revTPSS gives BiVO2(SeO3)2 in No. 14 a formation energy per atom of -1.31 eV per atom.

In the lab, AlAs (F-43m) shows a formation enthalpy of -116.3 kJ/mol (zincblende, 300 K). optB88-vdW gives zinc-blende AlAs in F-43m a formation energy per atom of -0.60 eV per atom.

r2SCAN0 gives 1T-ZrSe2 in P-3m1 a formation energy per atom of -1.70 eV per atom.

RPA gives MnPt intermetallic in No. 123 (on the r2SCAN structure) (remark: from α-Mn) a formation energy per atom of -0.73 eV per atom.

In the lab, ZnCr2O4 (Fd-3m) shows a formation enthalpy of -1554 kJ/mol (298 K). PBE+D3 predicts that zincochromite (ZnCr2O4) has a formation energy per atom of -1.88 eV per atom.

When La3Se4 (I-43d) is measured, the formation enthalpy is -1340 kJ/mol, or -1.984 eV/atom (298 K). SCAN gives Th3P4-type La3Se4 a formation energy per atom of -2.26 eV per atom.

GGA-PBE gives Eu2O2(SO4) in No. 15 a formation energy per atom of -2.33 eV per atom.

r2SCAN, corrected for spin-orbit coupling predicts that α-K2Hg3Sn2S8 has a formation energy per atom of -0.66 eV per atom.

r2SCAN+D4 gives spinel MnCr2S4 in Fd-3m a formation energy per atom of -1.15 eV per atom.

GGA-PBE gives the strontium yttrium tantalum oxide Sr2YTaO6 in No. 14 a formation energy per atom of -3.18 eV per atom.

Experiment gives Mg2Ge (Fm-3m) a formation enthalpy of -115 kJ/mol, or -0.398 eV/atom. r2SCANh gives antifluorite Mg2Ge in Fm-3m a formation energy per atom of -0.36 eV per atom.

r2SCAN, corrected for spin-orbit coupling predicts that Sr2SnSe5 in P21212 has a formation energy per atom of -1.37 eV per atom.

Experiment gives NbCr2 (Fd-3m) a formation enthalpy of -5 kcal/mol, or -0.072 eV/atom (298 K). r2SCAN+D4 predicts that C15 NbCr2 has a formation energy per atom of 0.15 eV per atom.

In experiments on SiI4 (Pa-3), the formation enthalpy is -189.5 kJ/mol (298 K). r2SCAN0 predicts that SiI4 in Pa-3 has a formation energy per atom of -0.49 eV per atom.

Experiment gives Na2B4O7 (P-1) a formation enthalpy of -777.7 kcal/mol (298 K, crystalline). DFT-LDA predicts that alpha-Na2B4O7 has a formation energy per atom of -2.63 eV per atom.

rVV10 gives 3R-AgInO2 a formation energy per atom of -1.17 eV per atom.